Computed values

Compound; Symmetry; System; Theory; Remark; Result; measured
tetragonal Al₂Ru; I4/mmm, tetragonal; uniaxial strain ε = -1.5% along [110]; GAM; -; "energy relative to the unstrained cell 3.786 meV/atom; uniaxial stress, positive in tension -5.416 GPa"; -
TiTe2; P63mc; +4.5% biaxial strain in the (0001) plane, other dimensions held; rVV10; -; lowest optical phonon at the zone centre (negative if imaginary) 14.00 cm⁻¹; -
CaY2Te3; P-3m1; -; r2SCAN; -; "lattice constant a 4.416 Å; lattice constant c 10.74 Å; density 5.498 g/cm³; mean distance to the nearest neighbour 3.095 Å"; -
tetragonal RhMnCaP₂; I4̄m2, tetragonal; uniaxial strain ε = -0.5% along [100]; r2SCAN; without LO-TO splitting; top optical phonon 394 cm⁻¹; -
Ba2ZrTiN4; P4mm; -; r2SCAN; doubtful; static permittivity 30.2; -
orthorhombic STe₂; Fmmm, orthorhombic; -; LDA; -; volume 28.4 Å³ per atom; -
monoclinic ordered CaSn₀.₅Ge₀.₅Se₂; P2/m, monoclinic; (001) plane strained biaxially by -2.25%, remaining dimensions unchanged; MACE-MPA-0 (machine-learned potential); without LO-TO splitting; top optical phonon 209 cm⁻¹; -
orthorhombic MoHf₂; Cmcm, orthorhombic; uniaxial strain ε = -1% along [010]; PBEsol+DMFT; -; "largest lasting moment of a d shell in the paramagnet 0.162 μB; largest instantaneous moment of a d shell 1.720 μB; mass enhancement of the quasiparticles 1.060"; -
monoclinic Pd₂Cl₅F₃; Cm, monoclinic; -; r2SCAN; -; energy of formation -0.77 eV per atom; -
rhombohedral InRbO₂; R3̄m, rhombohedral; in the unit cell of KInO₂; r2SCAN; -; calculated band gap 3.11 eV; -
ZrNi5; Cmmm; -; r2SCAN; -; lowest optical phonon at the zone centre (negative if imaginary) 134.6 cm⁻¹; -
rhombohedral ordered Ge₀.₆Si₀.₄; R3̄m, rhombohedral; -; HSE06; -; energy of formation 0.02 eV per atom; -
monoclinic ordered Mg₀.₅Zn₀.₅O; Cm, monoclinic; -; evGW@r²SCAN; -; calculated band gap 4.84 eV; Mg0.5Zn0.5O (alloy, P63mc): band gap = 4.5 eV (film)
hexagonal NbZrC; P6̄2m, hexagonal; in the unit cell of ZrWC; rev-vdW-DF2; -; density of states within about 0.2 eV of the Fermi level 0.822 states/eV per atom; -
rhombohedral Zn₃Cd₄S₅Te₂; R3m, rhombohedral; under 1.5 GPa; PET-MAD-S 1.6 (machine-learned potential); without LO-TO splitting; top optical phonon 331 cm⁻¹; -
monoclinic ordered CaCd₁.₅Zn₀.₅O₃; C2, monoclinic; -; vdW-DF2; doubtful; hole mass (harmonic mean over directions) 2.243 m_e; -